DFT results

Within PBEsol, the (111) surface of cubic SrF2 (space group Fm-3m) (13.5 Å film) is found to have an IP of 7.7 eV. In experiments on SrF2 (Fm-3m), the ionisation energy is 10.96 eV (printed as work function, counted from valence band top).
Within revPBE, the PNbS₄(100) surface (space group I-4, #82) (film 5.6 angstroms in thickness) (remark: doubtful: the cells may differ in a second way, such as a distortion that only some of them made, so their differences needn't come from the stated change) is found to have an IP of 6.0 eV.
the ordered Si₀.₅Ge₀.₅(100) surface (space group Pnma, #62) (d_slab = 9.8 Å, hydrogen termination) was studied in PBE, where its IP equals 4.4 eV.
the ordered In₀.₂₅Al₀.₇₅N(11-20) surface (space group P3m1, #156) (film 8.0 angstroms in thickness) was studied in HSE06@PBE, where its IP equals 6.1 eV.
the ilmenite-type magnesium metastannate(11-20) surface (film 5.3 angstroms in thickness) was studied in HSE06, where its IP equals 7.9 eV.
Within PBE+D3(BJ), the (10-10) surface of wurtzite AlP (space group P63mc) (6.7 Å film) is found to have an IP of 5.7 eV.
the Si₃GeSn₂(100) surface (space group Imm2, #44) (d_slab = 6.1 Å, hydrogen termination) was studied in PBEsol, where its IP equals 4.5 eV.
The (001) surface plane of zirconium disulfide (ZrS₂) (space group P2₁/c, #14) (film 9.3 angstroms in thickness) was studied in r2SCAN, where its IP equals 5.6 eV. In experiments on ZrS2 (P-3m1), the ionisation energy is 6.9 eV (single crystal, (001) face, photoemission threshold).
A nanosheet of GeSb₂S₂Te₂ (space group R3m, #160) (2 layers thick) was studied in LDA (remark: doubtful), where its IP equals 6.3 eV.
Within r²SCAN+D3(BJ), a nanosheet of antimony selenide (Sb₂Se₃) (space group Pnma, #62) (2 layers thick) is found to have an IP of 5.1 eV. As measured, Sb2Se3 (orthorhombic, Pbnm setting, Pnma) has an ionisation energy of 5.13 eV ((100) face, XPS valence band edge and secondary electron cut-off).
Within LDA, the ordered Ga₀.₄Al₀.₆As(11-20) surface (space group Cm, #8) (film 4.0 angstroms in thickness) is found to have an IP of 5.6 eV.
Within r²SCAN+rVV10, a film with its surfaces parallel to the (0001) planes of magnesium titanate (MgTiO₃) (approximately 9 Å thick, with Sr on the outermost Mg sites) is found to have an IP of 3.4 eV.
A (110) film of NaI (about 11 Å thick) was studied in HSE06@PBE, where its IP equals 6.2 eV.
the cotunnite-type calcium hydride(010) surface (space group Pnma, #62) (film 7.1 angstroms in thickness) was studied in PBE, where its IP equals 4.4 eV.
The (110) surface of zinc-blende InSb (space group F-43m) (13.8 Å film) was studied in PBEsol, where its IP equals 4.5 eV. In experiments on the (110) surface of InSb (F-43m), the ionisation energy is 4.77 eV (single crystal, (110) face, 300 K, p-type, 5e14 cm-3, photoelectric emission).
Within revPBE+D3(BJ), the (11-20) surface of NaBiS2 (space group R-3m) (16.3 Å film) is found to have an IP of 4.7 eV.